Computed values

According to DFT-HSE06, GaZnGeN3 in Cc, monoclinic has a theoretical electronic band gap of 3.2 eV. Experiment gives GaZnGeN3 (alloy, P63mc) a band gap of 3.03 eV (diffuse reflectance).
According to DFT-r2SCAN, TlNb2Ta9 in P4/nmm, tetragonal (ISPIN = 1) has a volume per atom of 19 Å^3/atom.